First-principles data

HSE gives trigonal InGaAlN₃ in P3m1, #156 a computed widest gap near the Fermi level of 1.915 eV and a computed gap between filled and empty levels of 1.915 eV. GGA-PBE gives a (11-20)-oriented surface of Bi2Te3-type In₂Te₃ in R-3m, #166 (6.4 Å thick film) a work function of 4.88 eV. GGA-PBEsol gives monoclinic Sc₄Ga₃AlN₈ in Cm, #8 (remark: doubtful) an electron effective mass of 0.36 m_e. optB88-vdW predicts that tetragonal TaP in I4₁md, #109 has a volume of 16.0 Å³/atom. revPBE predicts that a (111)-oriented surface of L12 VPt₃ (4.5 Å thick film) has a computed band gap of 0.00 eV. PBE+D3(BJ) gives a neutral Se vacancy (next to 2 Ge and 1 Sn) in Sn2GeSe6 in C2/m (27-atom cell, from the pure elements) a formation energy of 0.88 eV. PET-MAD-S 1.6+D3(BJ) (machine-learned potential) predicts that a sheet of rhombohedral Sb₂Se₃ in R-3m, #166 (layer number N = 1) has a cleavage energy of 0.37 J/m2. PBE+D3(BJ) gives a sheet of In2Ga2S3Te in Cm (1 layer) an electron affinity of 4.26 eV. PBE+D3(BJ) gives P substituting for Se (PSe) in monoclinic HfSSe in P2/m, #10 (1 in every 8 substituted) a lattice constant a of 5.877 Å, a lattice constant b of 3.639 Å, a lattice constant c of 6.303 Å, a mean distance from the doped site to its 3 nearest neighbours of 2.533 Å and a change in volume per atom of -2.017 %. GGA-PBEsol predicts that the neutral H interstitial (Hᵢ) in rhombohedral Sb (32-atom host supercell) has a density of states within about 0.4 eV of the Fermi level of 0.280 states/eV per atom. GGA-PBE gives a (001)-oriented surface of scheelite-type YVO₄ (5.7 Å thick film) a mean distance to the nearest neighbour of 1.813 Å, a distance between the film's outermost nuclei of 4.623 Å and a shortest distance between two atoms of 1.699 Å. GGA-PBEsol gives the (11-20) surface of AgHF2 in R-3m (5.5 Å film) a distance between the film's outermost nuclei of 3.570 Å and a shortest distance between two atoms of 1.138 Å. GGA-PBE gives orthorhombic ZrCoH₃ in Cmcm, #63 a density of states within about 0.2 eV of the Fermi level of 0.405 states/eV per atom, a spin polarisation near the Fermi level of 5.66 % and a largest spin moment on one atom of 0.516 μB. r²SCAN predicts that the (110) surface of CdHgTe2 in Pmc21 (4.0 Å film) has a mean distance to the nearest neighbour of 2.772 Å, a distance between the film's outermost nuclei of 2.110 Å and a shortest distance between two atoms of 2.770 Å. PBE+D3(BJ) predicts that Janus PtSSe in P3m1, #156 has a lattice constant a of 3.679 Å and a lattice constant c of 4.710 Å. PBE+D3(BJ) predicts that La2GeI2 in C2/m has a lattice constant a of 7.668 Å, a lattice constant b of 4.449 Å, a lattice constant c of 11.00 Å, a density of 5.493 g/cm³, a mean distance to the nearest neighbour of 3.149 Å and a mean distance from La to its 6 nearest neighbours of 3.172 Å. GGA-PBEsol gives a (11-20)-oriented surface of trigonal Si₂CGe in P3m1, #156 (5.2 Å thick film) a surface energy of 0.74 J/m2. GGA-PBE predicts that orthorhombic LaB₄C₂ in Amm2, #38 has a lattice constant a of 3.964 Å, a lattice constant b of 6.003 Å and a lattice constant c of 5.675 Å. HSE gives the (11-20) surface of wurtzite MgO in P63mc (5.0 Å film) a computed band gap of 4.20 eV. In the lab, bulk MgO (Fm-3m) shows a band gap of 7.8 eV (direct). GGA-PBE gives As substituting for Se (AsSe) in 2H-WSe₂ (1-in-16 doping, with -0.5% equibiaxial strain parallel to (0001)) (remark: doubtful) a net spin moment of the cell of 0.205 μB and a largest spin moment on one atom of 0.043 μB. PET-OMat-S (machine-learned potential) predicts that cubic Nb₆AlSn in Pm-3, #200 has a volume of 18.3 Å³/atom. WC gives a neutral Cu-site vacancy (VCu) (site 2 of 3) in monoclinic SnCuO₂ in Pm, #6 (24-atom host supercell) (remark: doubtful: the average over energy may be far from the value at the Fermi level itself, and can even change the other way) a density of states within about 0.4 eV of the Fermi level of 0.414 states/eV per atom. HSE06@PBE gives a neutral O vacancy (4-fold site) in ZrO2 in Pca21 (24-atom cell) a computed widest gap near the Fermi level of 3.303 eV and a computed gap between filled and empty levels of 1.965 eV. Experiment gives undoped ZrO2 (phase not stated) a band gap of 5.8 eV. GGA-PBEsol gives orthorhombic Cr₂MoB₁₂ in Immm, #71 a density of 4.751 g/cm³, a mean distance to the nearest neighbour of 1.823 Å, a lattice constant a of 4.808 Å, a lattice constant b of 5.570 Å, a lattice constant c of 8.604 Å and a mean distance from Cr to its 12 nearest neighbours of 2.181 Å. GGA-PBE predicts that triclinic NbWMo₂Ge₄Si₄ in P1, #1 has a density of states within about 0.4 eV of the Fermi level of 0.276 states/eV per atom and an energy of mixing from WMoGe2Si2 and NbMoGe2Si2 in the Cm structure of -1.359 meV/atom. LDA gives a neutral O-site vacancy (VO) (site 4 of 4) in trigonal ordered Mg₀.₂₅Zn₀.₇₅O in P3m1, #156 (32-atom supercell, elemental reference states) a formation energy of 4.45 eV. rev-vdW-DF2 gives a sheet of Ge2SSe in Pmc21 (2 layers) (remark: doubtful) an ionization potential of 4.80 eV. Experimentally, Ge2SSe (alloy, Pnma) has an ionisation energy of 5.6 eV (XPS). r2SCAN+rVV10 predicts that the (110) surface of rock-salt PbTe in Fm-3m (18.2 Å film) (remark: doubtful: it includes the strain energy of another functional's geometry) has a surface energy of 0.47 J/m2. LDA predicts that a (110)-oriented surface of tetragonal TiNbRu₂ in P4/mmm, #123 (4.4 Å thick film) (remark: doubtful) has a density of states within about 0.2 eV of the Fermi level of 0.819 states/eV per atom. HSE gives a (100)-oriented surface of monoclinic NaHS in P2₁/m, #11 (11.3 Å thick film) a computed smallest direct gap of 4.007 eV. rVV10 predicts that a neutral Se vacancy (next to 3 Ge) in SnGeSeTe in Pm (32-atom cell, from the pure elements) has a formation energy of 2.08 eV. r²SCAN predicts that orthorhombic TaNb₂P₃ in Fdd2, #43 has a formation energy of -1.08 eV/atom.